| Formula | Space group | System | Method | Remark | Result | expt. |
|---|---|---|---|---|---|---|
| Ti4TaAl5 | P4/mmm | (101) surface, 8.3 Å film | r²SCAN | - | mean distance to the nearest neighbour 2.725 Å; distance between the film's outermost nuclei 7.597 Å; shortest distance between two atoms 2.632 Å | - |
| Cd5S2Te3 | Imm2 | (100) surface, 8.8 Å film | GAM | - | electron affinity 3.89 eV | - |
| CdZn2Te3 | Cmc21 | - | PBEsol | - | transverse speed of sound in a polycrystal 1.841 km/s; elastic Debye temperature 197.9 K | - |
| MoFe2Al | Fm-3m | - | PBEsol | not the ground state | volume 12.1 Å³/atom | - |
| MgCdHf2Pt3 | Pm | - | PET-MAD-S 1.6 (machine-learned potential) | - | transverse speed of sound in a polycrystal 1.766 km/s; elastic Debye temperature 222.4 K | - |
| Nb4VGe3 | I4/mcm | - | PBEsol | - | volume 15.7 Å³/atom | - |
| Zr2VSe6 | - | freestanding sheet | PBEsol | - | lattice constant a 6.227 Å; height between the outermost atoms 3.168 Å | - |
| Hf2Ge | I4/mcm | (101) surface, 10.2 Å film | MS-B86bl | doubtful: it includes the strain energy of another functional's geometry | surface energy 2.07 J/m2 | - |
| Ca3Mg4 | I4/mmm | (101) surface, 11.1 Å film | PBEsol | - | work function 3.26 eV | - |
| Ge2Se3 | R-3m | point defect P_Se (6-fold site), 1 in 21 | PET-OMat-S (machine-learned potential) | doubtful: it includes the strain energy of another functional's geometry | substitution energy 0.48 eV | - |
| L10 CoPt | P4/mmm | - | TM | - | density of states within about 0.4 eV of the Fermi level 0.969 states/eV per atom; spin polarisation near the Fermi level -54.89 %; largest spin moment on one atom 1.915 μB | ordered moment = 1.7 μB (for Co, on a powder) |
| Hf2CuGa | Fm-3m | - | r²SCAN+D3(BJ)+SOC | - | volume 17.0 Å³/atom | - |
| RbKMgH4 | I4mm | (100) surface, 10.1 Å film | r²SCAN+rVV10 | - | electron affinity 0.60 eV | - |
| Ti2Pt2InBi | I-42d | (110) surface, 6.6 Å film | rMS-RPBEl | doubtful: it includes the strain energy of another functional's geometry | surface energy 1.50 J/m2 | - |
| BaAu2GaGe | Cmme | Cu substituting for Ga, 1 in 6 | SG4 | - | density of states within about 0.4 eV of the Fermi level 0.509 states/eV per atom | - |
| USb2O6 | C2/m | freestanding sheet, 1 layer | rVV10 | - | cleavage energy 0.67 J/m2 | - |
| Ag3PSe4 | Pmn21 | point defect S_Se (site 1 of 3), 1 in 16 | HSE06 | - | substitution energy -0.16 eV | - |
| HfZr2TiS8 | Pm | - | HSE06+D3 | - | volume 22.2 Å³/atom | - |
| Pd4Sn | Fdd2 | (100) surface, 7.2 Å film | PBEsol+DMFT | - | theoretical band gap 0.00 eV | - |
| CoNiZnGe | F-43m | neutral point defect V_Zn, 32-atom cell, from the pure elements | PET-OMat-S (machine-learned potential) | - | defect formation energy 0.61 eV | - |
| MnAu2Ag | I-4m2 | (100) surface, 8.0 Å film | r²SCAN | - | largest spin moment on one atom 4.551 μB | - |
| TaMo3Se6Te2 | P1 | point defect Br_Te (next to 1 Mo and 2 Ta), 1 in 4 | rVV10 | - | density of states within about 0.4 eV of the Fermi level 0.269 states/eV per atom | - |
| HfO2 | P42/nmc | (101) surface, 14.6 Å film | HSE06 | - | theoretical band gap 5.90 eV | bulk HfO2 (phase not stated): band gap = 6.07 eV |
| Ga3PSb2 | Pmm2 | - | r²SCAN0 | - | theoretical widest gap near the Fermi level 1.542 eV; theoretical gap between filled and empty levels 1.542 eV | - |